Computed values

We ran r2SCAN0 on AlPO4 in Cc and found that its volume is 15.6 Å³/atom. When AlPO4 (P3121) is measured, the volume is 12.86 Å³/atom (diffraction).

When Sn2Al2Ba3 in Immm is calculated with r2SCAN meta-GGA, the volume is 36.1 Å³/atom. In experiments on it, the volume is 35.41 Å³/atom (diffraction).

When IrHfGe in P-62m is calculated with GGA-PBEsol, the volume is 16.1 Å³/atom.

We ran r2SCAN+rVV10 on La10Te9 in R-3m and found that its volume is 34.6 Å³/atom.

When Ni3BeS4 in P-4m2 is calculated with r2SCAN+rVV10, the volume is 15.2 Å³/atom.

We ran GGA-PBE on GdEu2O2Cl3 in C2/m and found that its volume is 23.0 Å³/atom.

When Th2Mn2Co15 in R-3m is calculated with r2SCAN meta-GGA, the volume is 13.2 Å³/atom.

When OsTi6As2 in P-62m is calculated with r2SCAN meta-GGA, the volume is 16.2 Å³/atom.